HSE06+D3(BJ) run on rhombohedral PtSnTiSe6 (R3), in the TiSnPtS6 lattice finished: calculated band gap = 0.61 eV
HSE03+SOC run on monoclinic Sn2Pd7InAu2 (Cm) finished: calculated band gap = 0.00 eV
optB86b-vdW run on triclinic C6H5BrN2 (P-1) finished: calculated band gap = 1.87 eV
M05 run on rhombohedral PdBa2Te (R-3m) finished: calculated band gap = 1.65 eV
HSE06+D3 run on tetragonal SiSe2 (I4/mcm) finished: calculated band gap = 2.91 eV; vs expt.: SiSe2 (phase not stated): band gap 2.4 eV
DFT (LDA) run on monoclinic WSnSe4 (P2/m) finished: calculated band gap = 0.00 eV
HISS run on C15H15N3O2 (P-1), at 1 GPa finished: calculated band gap = 2.13 eV
vdW-DF2 run on cubic PtSbS (P213), under 6 GPa pressure finished: calculated band gap = 0.00 eV; vs expt.: PtSbS (P213) at ambient pressure: band gap 0 eV (a metal, no gap)
r2SCAN0+SOC run on triclinic ScInBrI3 (P1) finished: calculated band gap = 3.35 eV
HISS run on tetragonal Co2WNb2Ti (I4mm), +3% (001) biaxial strain, out-of-plane dimension fixed finished: calculated band gap = 0.00 eV
PBEsol0 run on triclinic C11H15AuCl2N2O2 (P1) finished: calculated band gap = 3.41 eV
DFT (r2SCAN) run on rhombohedral InNi3Sc4 (R-3m), in the Sc4Pd3In lattice finished: calculated band gap = 0.00 eV
DD-r2SCANH run on monoclinic SbAlCl6 (C2/m) finished: calculated band gap = 6.18 eV
DFT-PBEsol run on rhombohedral MnLa2NiO6 finished: calculated band gap = 0.47 eV; vs expt.: MnLa2NiO6 (monoclinic B-site ordered double perovskite, P21/c): band gap 1.42 eV (ceramic, UV-visible absorption)
hybrid DFT (HSE06) run on MgAg2SnS4 (I-42m) finished: calculated band gap = 1.67 eV
DFT-PBEsol run on tetragonal Ga6NiCa (P4/mmm) finished: calculated band gap = 0.00 eV
DFT (LDA) run on D019 Ir3Mo, +1.5% axial strain in the [1-100] direction finished: calculated band gap = 0.00 eV
DFT (LDA) run on cubic Au4AgCu3Hf4Mg4 (P-43m) finished: calculated band gap = 0.00 eV
hybrid DFT (HSE06) run on orthorhombic BiSc5Te4 (Immm) finished: calculated band gap = 0.00 eV
PBEsol+SOC run on hexagonal Rh3Fe (P63/mmc) (remark: not the ground state) finished: calculated band gap = 0.00 eV
HSE06+D3 run on triclinic C8H8O2Te2 (P-1), (001) in-plane biaxial strain of -0.5% finished: calculated band gap = 1.15 eV
DD-RSH-CAM run on tetragonal B4P3As (I-42m), -1% axial strain in the [001] direction finished: calculated band gap = 1.72 eV
hybrid DFT (HSE06) run on hexagonal NiRu2Mo3 (P-6m2) finished: calculated band gap = 0.00 eV
DFT-PBEsol run on rhombohedral CoRh4Si2 (R-3m) finished: calculated band gap = 0.00 eV
GW (G0W0 from HSE06) run on monoclinic PtSi2O4 (P21/c) finished: calculated band gap = 2.90 eV
BLYP run on rhombohedral Ga5In2PSb6 (R3m), +3.6% uniaxial deformation along [0001], cell otherwise fixed finished: calculated band gap = 0.00 eV
DFT-PBEsol run on tetragonal CoRu4Zr5 (P4/mmm), under 3 GPa pressure finished: calculated band gap = 0.00 eV
DFT-PBEsol run on Sn2NbVO8F2 (Cm) finished: calculated band gap = 3.14 eV
hybrid DFT (HSE06) run on cubic PbNiLuLi (F-43m), +1.5% (001) biaxial strain, out-of-plane dimension fixed finished: calculated band gap = 0.32 eV
mBEEF run on hexagonal HfSc2CdO6 (P-6m2) finished: calculated band gap = 0.00 eV
hybrid DFT (HSE06) run on orthorhombic Ti6Co5 (Immm) finished: calculated band gap = 0.00 eV
GW (G0W0 from r2SCAN) run on triclinic W2BiCuO8 (P1) finished: calculated band gap = 2.12 eV; vs expt.: band gap 1.97 eV (powder, band-edge photoluminescence)